First-principles data

PtYbGe (Pnma, no. 62) by HISS -> calculated band gap 0.00 eV; vs experiment: band gap 0 eV (a metal, no gap)
(010)-oriented Ga2MnO4 surface (C2/m, no. 12), thickness t = 7.5 Å by DFT (PBEsol) (remark: not the ground state) -> net magnetic moment 0.71 μB/atom
Rh3MnCa2 (R-3m, no. 166), V_Mn^×, supercell size: 36 atoms by DFT (PBEsol) -> mean outward shift of the defect site's first shell of neighbours 0.059 Å, largest shift of a host atom 0.113 Å
Mo3TiS2Te6 (P3m1, no. 156), Mo_Te^× (site 4 of 6), supercell size: 36 atoms by rVV10 -> density of states within about 0.4 eV of the Fermi level 0.516 states/eV per atom
GaSe (Cm, no. 8) by r²SCAN+D3(BJ) -> lattice constant a 6.502 Å, lattice constant b 3.758 Å, lattice constant c 8.322 Å, density 5.032 g/cm³, mean distance to the nearest neighbour 2.443 Å, mean distance from Se to its 3 nearest neighbours 2.456 Å; vs experiment: GaSe (hexagonal (lamellar)): density 5.01 g/cm³
Pb3S2Se (P21/m) by PET-MAD-S 1.6 (machine-learned potential) -> formation energy -0.70 eV/atom
Sn2Hf3S3Se7 (P3m1, no. 156) by r²SCAN+rVV10 -> calculated widest gap near the Fermi level 0.865 eV, calculated gap between filled and empty levels 0.865 eV
La3Cu2Sn2 (Immm), (100) surface, 10.9 Å film by HSE06 hybrid DFT -> net magnetic moment 0.14 μB/atom
B5N4P (I-4), (100) surface, 9.0 Å film by r²SCAN+D4 -> calculated band gap 1.78 eV
Ag3Sc3Te2Se4 (C2/m, no. 12) by r2SCAN meta-GGA -> hole mass (harmonic mean over directions) 0.290 m_e, shear modulus (Hill average) 21.15 GPa, Young's modulus (Hill average) 57.04 GPa, energy of mixing from ScAgTe2 and ScAgSe2 in the P-3m1 structure 7.460 meV/atom, Poisson's ratio (Hill average) 0.348, longitudinal speed of sound in a polycrystal 3.864 km/s
HgB2C8N8 (P-3m1) by r²SCAN+D3(BJ) -> formation energy 0.32 eV/atom
(111)-oriented Pd2P surface (Fm-3m, no. 225), thickness t = 9.8 Å by PBEsol+DMFT -> largest lasting moment of a d shell in the paramagnet 0.025 μB, largest instantaneous moment of a d shell 0.808 μB, mass enhancement of the quasiparticles 1.038